Ag2AlGe3Sn3 (space group Cmcm, no. 63), no spin
functional: r²SCAN
heat of formation: 0.0 eV atom⁻¹

LuO3Rh perovskite, no spin
functional: r²SCAN
heat of formation: -2.4 eV atom⁻¹
experimental value: LuO3Rh (Pnma): formation enthalpy -1180 kJ/mol (at 298 K, by a solid-electrolyte electrochemical cell)

FeNaS2 (space group I4/mcm, no. 140)
functional: r²SCAN
heat of formation: -0.9 eV atom⁻¹

InSn7V4 (space group Amm2, no. 38)
functional: r²SCAN
theoretical density: 7.36 g/cm^3
energy of cohesion: 3.75 eV atom⁻¹
DOS at EF: 0.234 per eV per atom

O2Si (space group I-42d, no. 122), (110) slab
functional: r²SCAN
surface formation energy: 1.6 J m-2
experimental value: O2Si (phase not stated): mean surface energy 0.307 J/m² (silica)

FeNaSe2 (space group R3, no. 146), (41-50) slab
functional: r2SCAN+rVV10
surface formation energy: 0.5 J m-2

NbRh3 (space group Pm-3m), species: B Ge Re Ru Si Sn
functional: r²SCAN
reaction energy with solid B, positive when exothermic: 0.53 eV per B atom
first-step mass gain due to B uptake: 8.1 %
energy released by reaction with elemental solid Ge: 0.64 eV per Ge atom
first-step mass gain due to Ge uptake: 54.3 %
energy given off on taking up solid Re: 0.06 eV per Re atom
first-step mass gain due to Re uptake: 639.8 %

BaAu2SnS4 (space group Pban)
functional: HSE06
calculated smallest direct band-gap energy Eg,dir: 2.51 eV

CrO7Pt2 (space group P-1, no. 2)
functional: r2SCAN+rVV10
theoretical density: 8.59 g/cm^3
energy of cohesion: 4.63 eV atom⁻¹

HfMnMo2 (space group R-3m, no. 166)
functional: r²SCAN
atomic volume: 17 Å³ per atom

NiPdSi (space group Pnma, no. 62)
functional: r²SCAN
magnetic moment: 0.0 μB/atom

Tm4LuOsTe4 (space group P-1)
functional: r2SCAN+rVV10
remark: 4f levels left out
calculated band gap: 0.0 eV

ordered CuSe0.2S0.8 (space group C2/m, no. 12)
functional: r2SCAN+rVV10
atomic volume: 17 Å³ per atom

RuO2 (space group I4/m), double counting: following, bands: r2scan, kelvin: 600
functional: r2SCAN+DMFT at 600 K
magnetic-ion character at the poorer band edge in DMFT, set to 0 if gapless or if a wide band determines the gap: 0.00 %

Ge3Nb4 (space group P63/mcm, no. 193)
functional: r²SCAN
remark: the magnetic order is undecided
magnetic moment: 0.0 μB/atom

ZnGeF4 (space group P21)
functional: r²SCAN
theoretical density: 4.24 g/cm^3
signed distance to the hull of all other phases (positive above): 47 meV atom⁻¹
energy of cohesion: 3.85 eV atom⁻¹

MnTa (space group P4/nmm, no. 129), (103) slab
functional: r²SCAN
E_vac − EF: 4.3 eV

Ag2SnZn (space group P4/mmm, no. 123), (102) slab
functional: r2SCAN+rVV10
E_vac − EF: 4.4 eV

NbSrTe5W (space group P1, no. 1)
functional: r²SCAN
remark: the magnetic order is undecided
magnetic moment: 0.0 μB/atom

FeMn2O6 (space group P-31m, no. 162)
functional: r2SCAN+U+rVV10
atomic volume: 10 Å³ per atom

AgBiCdSnSr2 (space group P3m1, no. 156), (10-11) slab
functional: r²SCAN
surface formation energy: 0.6 J m-2

MgN8Sc6V (space group Fm-3m, no. 225)
functional: r²SCAN
magnetic moment: 0.1 μB/atom

Pt3Rh2Zn3 (space group Pmmm, no. 47)
functional: r²SCAN
largest local moment: 0.65 μB
saturation magnetisation μ_0M_s: 0.00 T
absolute DOS spin polarization at EF: 0.00 %
energy advantage of parallel spin alignment over the best alternative arrangement: -8 meV per magnetic atom

GeO4Ru (space group P21212, no. 18)
functional: r²SCAN
magnetic moment: 0.0 μB/atom